When Nb₈Ag (I4/mmm) ((001) biaxial strain, ε = +1%) is calculated with r²SCAN, the lowest zone-center optical phonon frequency (negative if imaginary) is 99.49 1/cm.
When NbIrCo (P6₃/mmc) (under uniaxial strain of +2.4% in the [112̄0] direction) is calculated with r²SCAN, the volume is 14.0 Å3/atom.
When ZrTaVSi₆ (P2) is calculated with PET-OMAD-S (machine-learned potential), the lowest zone-center optical phonon frequency (negative if imaginary) is 121.6 1/cm.
When RuNi₂Zn₃ (P4/mmm) is calculated with HSE06, the density of states N(E) averaged over approximately E_F ± 0.2 eV is 0.518 states/eV per atom.
When Hg₂Zn₃S₃Se₂ (R3m) is calculated with PET-MAD-S 1.6 (machine-learned potential), the second-order elastic constant C44 is 19.82 GPa, the polycrystalline Poisson's ratio ν (Hill average) is 0.339, the polycrystalline longitudinal sound velocity is 3.818 km s⁻¹, the transverse elastic wave velocity in the polycrystal is 1.886 km s⁻¹ and the Debye temperature from elastic constants is 220.7 K.
When antiperovskite Ca₃SnO is calculated with PET-MAD-S 1.6 (machine-learned potential), the volume is 22.4 Å3/atom. In the lab, Ca3SnO (Pm-3m) shows a volume of 22.59 Å³/atom (diffraction).
We ran PBEsol on In2GaAl3N6 (P31m) and found that its lowest zone-center optical phonon frequency (negative if imaginary) is 139.4 1/cm, its average ε_∞ is 5.806 and its directionally averaged long-wavelength refractive index is 2.410.
When Sr₃Fe₂O₅ (Immm) (P = 6 GPa) is calculated with r²SCAN (remark: without LO-TO splitting), the highest optical phonon frequency at Γ is 562 1/cm.
When In4NAs2P (P3m1) is calculated with HISS, the volume is 23.8 Å3/atom.
When BAl₆P₆As (R3m) is calculated with revPBE0, the compression modulus is 91 GPa.
When CdZn₆S₇ (R3m) is calculated with PBEsol, the conduction-band effective mass is 0.17 mₑ.
When Pt₄AlGa₃Ge₄ (P4̄3m) is calculated with HSE06, the volume is 17.6 Å3/atom.
When NbCoGe (P6₃mc) is calculated with HSE06, the theoretical energy gap is 0.00 eV.
When YLaAl₄ (F4̄3m) is calculated with HSE06, the lowest zone-center optical phonon frequency (negative if imaginary) is 139.3 1/cm.
We ran LDA on Mg₂C₃ (C2/m) (remark: without LO-TO splitting) and found that its highest optical phonon frequency at Γ is 1753 1/cm.
We ran SG4 on BaCdIn₃ (I4̄m2) (uniaxially strained by +2% along [100], zero transverse strain) and found that its density of states N(E) averaged over approximately E_F ± 0.2 eV is 0.365 states/eV per atom.